First-principles data

Crystal	Symmetry	Case	Functional	Remark	Result	expt.
Fe₂Ni	Cmme, No. 67	(110) facet, 5.8 Å thick film	DFT-PBEsol	doubtful: the cell's symmetry or starting geometry may have kept it from a lower structure	slab thickness between the outermost nuclei 4.565 Å	-
B2 NiAl	Pm3̄m, No. 221	(110) facet, 12.1 Å thick film	DFT-r2SCAN	-	WF 4.86 eV	work function 4.81 eV (CsCl structure (B2), (110) face, photoemission low-energy cutoff)